{"compound": "TiO2", "space_group": "P42/mnm", "system": "on the lattice of SnO2", "method": "MACE-MPA-0 (machine-learned potential)", "B0 [GPa]": 85, "experiment": "unstrained TiO2 (rutile, P42/mnm): bulk modulus 210 GPa"}
{"compound": "BST 50/50 (BaSrTi2O6)", "space_group": "Fm-3m", "system": "+0.5% biaxial strain in the (001) plane", "method": "MACE-MPA-0 (machine-learned potential)", "E(ε) − E(0) [meV/atom]": 0.639, "avg. in-plane stress (+ = tension) [GPa]": 1.595}
{"compound": "HgZnTe2", "space_group": "P-4m2", "method": "PBEsol+U", "B0 [GPa]": 46}
{"compound": "palladium (Pd)", "method": "LDA", "B0 [GPa]": 229, "experiment": "bulk modulus 190 GPa (powder, X-ray diffraction in a diamond anvil cell to 80 GPa)"}
{"compound": "Bi2Te2Se", "system": "sheet", "method": "PBEsol", "effective mass of electrons [m_0]": 0.09}
{"compound": "ScCu2InO4", "space_group": "C2/m", "method": "r2SCAN", "computed min. direct gap [eV]": 1.591}
{"compound": "Co4NiGe", "space_group": "P-6m2", "system": "at 2.5 GPa", "method": "r2SCAN", "relative change in volume ΔV/V0 [%]": -1.266}
{"compound": "TaWSe4", "space_group": "C2/m", "system": "+1% uniaxial strain along [001]", "method": "PBE+D3(BJ)", "mean lateral strain ε_lat [%]": -0.169}
{"compound": "cubic perovskite KNiF3", "space_group": "Pm-3m", "system": "+2.4% uniaxial strain along [110], other dimensions held", "method": "PBE", "largest on-site spin moment [μB]": 1.547, "stress along the uniaxial loading direction (positive for tension) [GPa]": 2.749, "experiment": "unstrained KNiF3 (cubic, Pm-3m): ordered moment 2.2 μB (for Ni, 4.2 K)"}
{"compound": "rock-salt lead monotelluride", "space_group": "Fm-3m", "method": "HSE06", "computed VBM–CBM gap [eV]": 1.01, "experiment": "band gap 0.32 eV (direct)"}
{"compound": "CuAu-ordered GaAlAs2", "system": "+1% uniaxial strain along [001]", "method": "GFN1-xTB (tight binding)", "E(ε) − E(0) [meV/atom]": 0.368, "stress along the uniaxial loading direction (positive for tension) [GPa]": 0.537}
{"compound": "cubic cesium triiodogermanate", "method": "LDA", "effective mass of electrons [m_0]": 0.10}
{"compound": "GeSnS3Se", "space_group": "P3m1", "system": "-4.5% biaxial strain in the (0001) plane", "method": "r2SCAN+D3(BJ)", "volume per atom [A^3/atom]": 20.7}
{"compound": "Na2LiInP2", "space_group": "P-4m2", "method": "PBE", "remark": "doubtful", "mh* (harmonic average over directions) [m_0]": 0.202}
{"compound": "Ca2FeF6", "space_group": "Cmce", "method": "r2SCAN", "magnetic moment [μ_B/atom]": 0.00}
{"compound": "scandium monosulphide (ScS)", "space_group": "Fm-3m", "system": "on the lattice of LaS", "method": "r2SCAN", "mean density of states in a window of roughly ±0.2 eV centred on EF [states/eV per atom]": 0.943, "Fermi-surface average of vF [10⁵ m/s]": 4.509}
{"compound": "Ga2InB3N6", "space_group": "P3m1", "method": "WC", "remark": "doubtful: it includes the strain energy of another functional's geometry", "ΔEf [eV/atom]": -0.25}
{"compound": "PtS2", "system": "sheet, +1% biaxial strain in its plane", "method": "PBEsol", "average nearest-neighbor distance [Å]": 2.385, "z_max − z_min of the atomic positions [Å]": 2.401, "shortest Pt–neighbor distance in the first coordination shell [Å]": 2.385, "distance from platinum to the furthest atom in its first coordination sphere [Å]": 2.385}
{"compound": "In2PSb", "space_group": "P-4m2", "method": "vdW-DF-cx", "B0 [GPa]": 50}
{"compound": "face-centered cubic columbium", "method": "RPBE", "volume per atom [A^3/atom]": 19.0, "experiment": "Nb (Im-3m): volume 18.07 Å³/atom (diffraction)"}
{"compound": "W3MoSe8", "space_group": "Imm2", "system": "+2% biaxial strain in the (010) plane, other dimensions held", "method": "PBE+D3(BJ)", "average nearest-neighbor distance [Å]": 2.547, "shortest W–neighbor distance in the first coordination shell [Å]": 2.542, "distance from tungsten to the furthest atom in its first coordination sphere [Å]": 2.549}
{"compound": "SiGe", "space_group": "Pm", "system": "-3% uniaxial strain along [001], other dimensions held", "method": "PBEsol", "remark": "without LO-TO splitting", "highest phonon wavenumber at q = 0 (without LO–TO splitting) [cm-1]": 490, "experiment": "Si0.5Ge0.5 (diamond-type random alloy, Fd-3m): highest zone-centre phonon 490 cm⁻¹ (film, 300 K, Raman scattering)"}
{"compound": "CdHgSSe", "space_group": "R3m", "method": "PBE", "volume per atom [A^3/atom]": 28.3}
{"compound": "SnCdTe2", "space_group": "R-3m", "system": "at 3 GPa", "method": "PBEsol", "volume per atom [A^3/atom]": 27.5}